Q: What does DFT (PBEsol) give for PbCsBr$_{2}$Cl [P4/mmm] (-1.6% (100) biaxial strain)?
A: The mean atomic volume is 38 Å³/atom.

Task: estimate the GFN1-xTB (tight binding) result for fcc Cu.
Answer: mean atomic volume 14 Å³/atom
Experiment gives it a volume of 11.81 Å³/atom (diffraction).

Q: What does DFT (PBE) give for TaNb3As2P2 [Cm]?
A: The mean atomic volume is 17 Å³/atom.

Task: estimate the PET-OMat-S (machine-learned potential) result for rhombohedral Sb.
Answer: mean atomic volume 32 Å³/atom
Measurements on it find a volume of 30.20 Å³/atom (diffraction).

Q: What does PET-OMat-S (machine-learned potential) give for Cu2Cr2PAs [P4mm]?
A: The mean atomic volume is 13 Å³/atom.

Q: What does vdW-DF-C09 give for Cd$_{5}$S$_{4}$Se [R3m] (at a pressure of 6 GPa)?
A: The mean atomic volume is 24 Å³/atom.

Task: estimate the DFT (r2SCAN) result for NbTa$_{2}$TiN$_{4}$ [R3m] (at a pressure of 6 GPa).
Answer: mean atomic volume 10 Å³/atom

Q: What does DFT (PBEsol) give for CsTe$_{2}$Se$_{6}$ [R$\bar{3}$m]?
A: The mean atomic volume is 34 Å³/atom.

Q: What does PET-OMAD-S (machine-learned potential) give for VW4N5 [P-6m2] (-0.75% biaxial strain in the (0001) plane)?
A: The mean atomic volume is 10 Å³/atom.

Task: estimate the optB88-vdW result for B2 TaRu [Pm-3m].
Answer: mean atomic volume 16 Å³/atom
Experimentally, it has a volume of 16.19 Å³/atom (diffraction).

Task: estimate the DFT (PBE) result for MnW$_{4}$Si [P4/mcc].
Answer: mean atomic volume 15 Å³/atom

Q: What does PET-OMat-S (machine-learned potential) give for SiGe [P6$_{3}$/mmc] (at a pressure of 4 GPa)?
A: The mean atomic volume is 17 Å³/atom.

Task: estimate the DFT (PBE) result for Ti$_{3}$SrBa$_{2}$O$_{9}$ [P$\bar{3}$m1] (under uniaxial strain of -3% in the [11$\bar{2}$0] direction).
Answer: mean atomic volume 13 Å³/atom

Task: estimate the DFT (PBE) result for layered perovskite MoSr$_{2}$O$_{4}$ (at a pressure of 8 GPa).
Answer: mean atomic volume 14 Å³/atom

Task: estimate the DFT (r2SCAN) result for In$_{4}$ZnCdO$_{8}$ [F$\bar{4}$3m] (under uniaxial strain of -0.75% in the [001] direction).
Answer: mean atomic volume 13 Å³/atom

Task: estimate the r²SCAN+D4 result for GaAl2As2P [P3m1].
Answer: mean atomic volume 22 Å³/atom

Q: What does DFT-LDA give for WO3 [P4/nmm] (+1.6% biaxial strain in the (001) plane)?
A: The mean atomic volume is 14 Å³/atom.
When unstrained WO3 (P4/nmm) is measured, the volume is 13.83 Å³/atom (diffraction).

Task: estimate the DFT (PBE) result for rock-salt AlAs [Fm-3m].
Answer: mean atomic volume 19 Å³/atom
As measured, AlAs (F-43m) has a volume of 22.67 Å³/atom (diffraction).

Q: What does optB88-vdW give for TlI [Cmcm]?
A: The mean atomic volume is 40 Å³/atom.
When it is measured, the volume is 38.86 Å³/atom (diffraction).

Q: What does DFT (PBEsol) give for fcc Ir [Fm$\bar{3}$m]?
A: The mean atomic volume is 14 Å³/atom.
Experiment gives it a volume of 14.15 Å³/atom (diffraction).

Task: estimate the PET-OMat-S (machine-learned potential) result for GeC5 [P3m1] (+1.2% biaxial strain in the (0001) plane).
Answer: mean atomic volume 8 Å³/atom

Task: estimate the MACE-MPA-0 (machine-learned potential) result for Au [Im$\bar{3}$m].
Answer: mean atomic volume 18 Å³/atom
When Au (Fm-3m) is measured, the volume is 16.96 Å³/atom (diffraction).

Task: estimate the rev-vdW-DF2 result for Al$_{2}$NAs [P3m1] (at a pressure of 2 GPa).
Answer: mean atomic volume 15 Å³/atom

Task: estimate the LAK result for Na2TaNbO6 [Pmm2] (at 9 GPa).
Answer: mean atomic volume 12 Å³/atom